DFT results

According to r2SCAN+rVV10, a two-dimensional structure of monoclinic MoSeTe3W [Pm] (2-layer slab) (remark: doubtful) has a valence band maximum below the vacuum level of 5.19 eV. At the PBEsol level, a (10-10)-oriented rhombohedral chromium(III) fluoride surface [R-3c] (t_film = 5.7 Å) shows a valence band maximum below the vacuum level of 6.27 eV. At the BLYP level, the (110) surface of zinc-blende GaN [F-43m] (8.0 Å film) shows a valence band maximum below the vacuum level of 5.44 eV. Experiment gives GaN (P63mc) an ionisation energy of 7.5 eV (p-type; sum of electron affinity and band gap). At the LDA level, a (001)-oriented surface of anhydrite II (calcium sulfate) (t_film = 3.5 Å) shows a valence band maximum below the vacuum level of 7.10 eV. At the r2SCAN+D4 level, a sheet of InSbSe3 [R3m] (1 layer) (remark: doubtful) shows a valence band maximum below the vacuum level of 6.07 eV. At the PBE level, the (110) surface of zinc-blende AlP [F-43m] (5.8 Å film) shows a valence band maximum below the vacuum level of 5.58 eV. At the vdW-DF-cx level, the (010) surface of SnGeSb2Te5 [Cm] (6.2 Å film) shows a valence band maximum below the vacuum level of 4.58 eV. According to r2SCAN+D3(BJ), a two-dimensional structure of monoclinic SSe3W2 [C2/m] (1-layer slab) (remark: doubtful) has a valence band maximum below the vacuum level of 5.28 eV. At the HSE06 level, the (100) surface of TiO2(B) [C2/m] (17.6 Å film) shows a valence band maximum below the vacuum level of 8.48 eV. Experimentally, TiO2 (anatase, I41/amd) has an ionisation energy of 7.3 eV (valence band maximum relative to vacuum). According to PBE+D3(BJ), a two-dimensional structure of monoclinic Hf4S10Zr [C2/m] (1-layer slab) has a valence band maximum below the vacuum level of 6.36 eV. According to LDA, a sheet of brucite H2MgO2 [P-3m1] (1 layer) has a valence band maximum below the vacuum level of 4.74 eV. At the PBEsol level, a (001)-oriented wolframite indium niobate surface (t_film = 10.3 Å) shows a valence band maximum below the vacuum level of 6.78 eV. At the HSE06 level, the (11-20) surface of Hg3SSeTe [P3m1] (4.5 Å film) shows a valence band maximum below the vacuum level of 5.86 eV. At the BLYP level, a (100)-oriented surface of lautite (AsCuS) (t_film = 22.5 Å) shows a valence band maximum below the vacuum level of 4.08 eV. According to r2SCAN, a (100)-oriented orthorhombic SSeTe4Y4 surface [Imm2] (t_film = 4.4 Å) has a valence band maximum below the vacuum level of 5.03 eV. At the PBE level, the (111) surface of cubic SrF2 [Fm-3m] (16.9 Å film) shows a valence band maximum below the vacuum level of 7.68 eV. Measurements on SrF2 (Fm-3m) find an ionisation energy of 10.96 eV (printed as work function, Fermi energy plus half the gap). According to r2SCAN, a (110)-oriented cubic zinc oxide surface [F-43m] (t_film = 8.0 Å) has a valence band maximum below the vacuum level of 6.07 eV. When ZnO (P63mc) is measured, the ionisation energy is 7.82 eV (photoemission threshold). At the PBEsol level, a (010)-oriented orthorhombic AsGa2InP2 surface [Imm2] (t_film = 8.0 Å) shows a valence band maximum below the vacuum level of 4.95 eV. According to optB86b-vdW, a slab model of the (001) surface of magnesium oxide (about 10 Å thick, with germanium in place of the outermost magnesium) has a valence band maximum below the vacuum level of 5.18 eV. According to PBE, the (100) surface of GeSiO4 [P-421m] (8.6 Å film) has a valence band maximum below the vacuum level of 8.27 eV. According to r2SCAN+D3(BJ), the (10-10) surface of Zn3Si2GeN6 [P31m] (4.7 Å film) has a valence band maximum below the vacuum level of 5.80 eV. At the HSE06@PBE level, a two-dimensional structure of orthorhombic MoSe3TeW [Pmn21] (1-layer slab) (remark: doubtful) shows a valence band maximum below the vacuum level of 5.38 eV. According to PBEsol, the (11-20) surface of Li4CaMgSi2 [R3m] (9.0 Å film) has a valence band maximum below the vacuum level of 3.45 eV. At the SCAN level, a two-dimensional structure of rhombohedral Ga2SeTe [R3m] (1-layer slab) (remark: doubtful) shows a valence band maximum below the vacuum level of 5.24 eV. According to HSEsol, a (11-20)-oriented rhombohedral germanium telluride surface (t_film = 6.3 Å) has a valence band maximum below the vacuum level of 5.35 eV. According to PBE+D3(BJ), a (110)-oriented rutile-type silica surface (t_film = 14.8 Å) has a valence band maximum below the vacuum level of 7.86 eV. As measured, SiO2 (amorphous) has an ionisation energy of 9.4 eV. At the revPBE+D3(BJ) level, a (001)-oriented surface of cassiterite (tin dioxide) (t_film = 8.0 Å) shows a valence band maximum below the vacuum level of 6.53 eV. Experimentally, SnO2 (rutile, P42/mnm) has an ionisation energy of 8.5 eV. At the PBE0@PBE level, the (0001) surface of beta-Ge3N4 [P63/m] (4.6 Å film) shows a valence band maximum below the vacuum level of 7.29 eV. According to r2SCAN, a (010)-oriented orthorhombic AgTeTl surface [Pnma] (t_film = 7.3 Å) has a valence band maximum below the vacuum level of 4.69 eV. At the PBEsol level, the (100) surface of ZrO2 [Pca21] (5.3 Å film) (remark: doubtful: the cells may differ in a second way, such as a distortion that only some of them made, so their differences needn't come from the stated change) shows a valence band maximum below the vacuum level of 7.36 eV. According to PBE, a (010)-oriented monoclinic C6HfSi3Ti2 surface [Cm] (t_film = 4.8 Å) has a valence band maximum below the vacuum level of 4.19 eV. At the PBE0@PBE level, a (001)-oriented baddeleyite-type NNbO surface (t_film = 7.6 Å) shows a valence band maximum below the vacuum level of 7.88 eV.